First-principles data

* La2CI2 (No. 164): r²SCAN+rVV10 V/N 32 Å^3/atom
* MgMnNi2 (No. 225): DFT-PBE V/N 13 Å^3/atom
* Ba2Fe2O5 (dibarium ferrite) (No. 5): r²SCANh V/N 16 Å^3/atom
* Si2B2O7 (No. 5), no spin: DFT-r2SCAN V/N 15 Å^3/atom
* BaCuN (C2/c): DFT-r2SCAN V/N 21 Å^3/atom; vs measured: volume 20.67 Å³/atom (diffraction)
* Si2O2NF (P21): optB86b-vdW V/N 12 Å^3/atom
* CsAuO2 (No. 63): DFT-r2SCAN V/N 25 Å^3/atom
* NaLi2ScS3 (P3m1): DFT-r2SCAN V/N 19 Å^3/atom
* CuFeS2 (copper iron disulfide) (No. 33): DFT-r2SCAN V/N 18 Å^3/atom; vs measured: CuFeS2 (I-42d): volume 18.22 Å³/atom (diffraction)
* BaFe2Te2Se (No. 38): DFT-r2SCAN V/N 30 Å^3/atom
* AcFe2P2 (No. 139): r²SCAN+rVV10 V/N 18 Å^3/atom
* bismuthinite (bismuth sulphide): r²SCAN+rVV10 V/N 25 Å^3/atom; vs measured: volume 25.36 Å³/atom (diffraction)
* Sc2(CN2)3 (C2/m): DFT-PBE V/N 14 Å^3/atom
* SrLu2ZrO6 (R3): DFT-r2SCAN V/N 14 Å^3/atom
* DyWB3 (No. 11): DFT-PBE V/N 12 Å^3/atom
* Ca4LaSbTe4 (No. 63): DFT-r2SCAN V/N 33 Å^3/atom